CrIrZn<sub>4</sub> (C2/m, no. 12); DFT-PBEsol (remark: not the ground state); polycrystalline longitudinal elastic wave velocity v<sub>l</sub> 4.988 km/s; transverse acoustic velocity v<sub>T</sub> in polycrystalline form 2.764 km/s; Debye temperature from elastic constants 385.7 K
Mg2STe (Pmc21); DFT-r2SCAN; bulk elastic modulus 47 GPa
wurtzite InN (P63mc), +1.5% biaxial strain in the (0001) plane; GFN1-xTB (tight binding) (remark: without LO-TO splitting); maximum zone-center phonon frequency (no LO-TO splitting) 422 cm⁻¹ [observed: InN (F-43m): highest zone-centre phonon 457 cm⁻¹ (film, Raman scattering)]
silver thiophosphate (Ag<sub>3</sub>PS<sub>4</sub>) (Pmn2<sub>1</sub>, no. 31), -3.6% [010] uniaxial strain; DFT-PBEsol; atomic volume 20.5 A^3/atom [observed: unstrained Ag3PS4 (Pmn21): volume 21.32 Å³/atom (diffraction)]
Nb<sub>2</sub>Ru (P-3m1, no. 164); vdW-DF-C09; DOS near E<sub>F</sub> (about ±0.2 eV) 0.495 states/eV per atom
uranium borocarbide (UBC) (Cmcm, no. 63); DFT-PBEsol; DOS near E<sub>F</sub> (about ±0.2 eV) 1.126 states/eV per atom
Cd<sub>4</sub>HgZnS<sub>6</sub> (P3m1, no. 156); DFT-PBEsol; elastic modulus C<sub>33</sub> 107.0 GPa; elastic modulus C<sub>44</sub> 15.86 GPa; Voigt-Reuss-Hill Poisson ratio ν<sub>VRH</sub> 0.368; polycrystalline longitudinal elastic wave velocity v<sub>l</sub> 4.080 km/s; transverse acoustic velocity v<sub>T</sub> in polycrystalline form 1.865 km/s; Debye temperature from elastic constants 217.4 K
MoCl3 (Pm-3m); PBEsol+SOC (remark: doubtful: a missing or small moment may come from starting with too little spin, or none); DOS near E<sub>F</sub> (about ±0.2 eV) 1.217 states/eV per atom